Simulation summary

crystal, space group, case, measured, method, remark, result
MgRuGa, Pmmm, "+2.4% biaxial strain in the (100) plane, other dimensions held", -, vdW-DF-C09, -, density of states N(E) averaged over approximately E_F ± 0.2 eV 0.674 states/eV per atom; mean Fermi velocity ⟨v_F⟩ 4.120 10⁵ m/s; energy relative to the unstrained structure 13.63 meV/atom; direction-averaged in-plane stress σ_ip (positive for tension) 4.566 GPa
CrO2, Pa-3, -, CrO2 (P42/mnm): volume = 9.50 Å³/atom (diffraction), HISS, -, mean atomic volume 8.9 Å³ per atom
Sn4GeTe5, I4, -, -, r2SCAN meta-GGA, -, mean atomic volume 31.7 Å³ per atom
PtPdAgSb, F-43m, -, -, HSE06 hybrid DFT, -, theoretical energy band gap 0.00 eV
RbKNaAs, P6_3mc, -, -, PET-OMAD-S (machine-learned potential), without LO-TO splitting, highest optical phonon frequency at Γ 155 cm^-1
Tl2ZrBr5I, I4mm, on the lattice of Cs2ZrBr5I, -, HSE06 hybrid DFT, without LO-TO splitting, highest optical phonon frequency at Γ 220 cm^-1
TiMoSiGe, Pmm2, -, -, LDA (VWN), -, density of states N(E) averaged over approximately E_F ± 0.2 eV 0.484 states/eV per atom
Ga2Al3P3As2, Imm2, -, -, PET-OMat-S (machine-learned potential), -, heat of formation -0.49 eV/atom
CoNiP, P4/nmm, -, -, DFT-LDA, without LO-TO splitting, highest optical phonon frequency at Γ 513 cm^-1
HgZn3SSe3, Cm, -, -, DFT-LDA, -, mean atomic volume 22.7 Å³ per atom
Ga2AlPSb2, Imm2, -, -, r2SCAN meta-GGA, -, mass per unit volume 4.714 g/cm³; average nearest-neighbor distance 2.532 Å; a-axis lattice constant 4.181 Å; b-axis length 4.189 Å; c-axis lattice parameter 17.73 Å; average distance from the Sb site to its 4 nearest neighbors 2.622 Å
CsCl-type TiRu, -, +4.5% shear strain between [001] and [110], -, GGA-PBEsol, -, density of states N(E) averaged over approximately E_F ± 0.2 eV 0.253 states/eV per atom; mean Fermi velocity ⟨v_F⟩ 7.319 10⁵ m/s; energy relative to the unstrained structure 8.092 meV/atom; σ_shear 4.113 GPa
SrMgTe2, R-3m, -, -, HSE06 hybrid DFT, -, softest optical mode frequency at q = 0 (negative if unstable) 79.62 cm^-1
Sr2NiCuSb2, P-6m2, -, -, DFT-LDA, -, mean atomic volume 23.9 Å³ per atom
ZrNi2Cu3, P6/mmm, -, -, HSE06 hybrid DFT, -, heat of formation -0.11 eV/atom
Rb4CsH5, R-3m, -, -, GGA-PBEsol, -, "elastic stiffness c33 21.66 GPa; elastic stiffness c44 10.29 GPa; Poisson's ratio (Voigt–Reuss–Hill average) 0.205; speed of sound (longitudinal, polycrystalline) 2.814 km s⁻¹; polycrystalline shear wave velocity 1.714 km s⁻¹; elastic-constant Debye temperature T_D 188.2 K"
CsPbTlCl6, P312, -, -, r2SCAN meta-GGA, -, mean atomic volume 38.1 Å³ per atom
TiRhCu, C2/c, -, -, r2SCAN meta-GGA, -, heat of formation -0.51 eV/atom
CsCu3O2, P-3m1, -, -, r2SCAN meta-GGA, -, softest optical mode frequency at q = 0 (negative if unstable) 44.02 cm^-1; mean phonon thermal conductivity κ_ph at a temperature of 300 K 1.274 W m⁻¹ K⁻¹; basal-plane (⊥ c) lattice thermal conductivity at T = 300 K 1.640 W m⁻¹ K⁻¹; c-axis κ_lat at 300 K 0.540 W m⁻¹ K⁻¹; average κ_L at 300 K (isotopically pure) 1.286 W m⁻¹ K⁻¹
Ba4Mg2BiAsSb2, Pm, -, -, r2SCAN+rVV10+SOC, doubtful: it includes the strain energy of another functional's geometry, heat of formation -1.08 eV/atom
ZrZn2Sb, I-4m2, -, -, r2SCAN meta-GGA, -, resistivity ρ at 300 K 27.5 μΩ-cm
GeSi3C4, P-4m2, -3% uniaxial strain along [001], -, HISS, -, theoretical energy band gap 2.59 eV
Cd4Zn2SeS3Te2, C2, -, -, HSE06 hybrid DFT, -, theoretical energy band gap 1.45 eV
HgZnSe2, Pmn2_1, -, -, GGA-PBEsol, without LO-TO splitting, highest optical phonon frequency at Γ 214 cm^-1